Within r²SCAN, static, by perturbation theory, TaSbO4 (Cc) is found to have a static Kurtz–Perry effective NLO coefficient dKP of 6.94 pm/V and a maximum static SHG coefficient for parallel polarizations of 16.36 pm/V.
Within r2SCAN, BaGe (Cmcm) is found to have a V/N of 33 Å³ per atom. Experimentally, it has a volume of 32.45 Å³/atom (diffraction).
SrIn₆Al (Fm3̄m) (wavelength: 532, thickness: 10) was studied in PBEsol, for the best-conducting or the mean polarisation, where its lowest plasmon energy for the electric field along the most conductive direction or averaged over directions equals 11.22 eV.
Within r²SCAN+rVV10, InSe (P3m1) is found to have a calculated density of 5.26 g/cm³, an energy above the convex hull of competing phases of 142 meV per atom and an atomisation energy per atom of 3.19 eV per atom. When InSe (rhombohedral, R3m) is measured, the density is 5.59 g/cm³.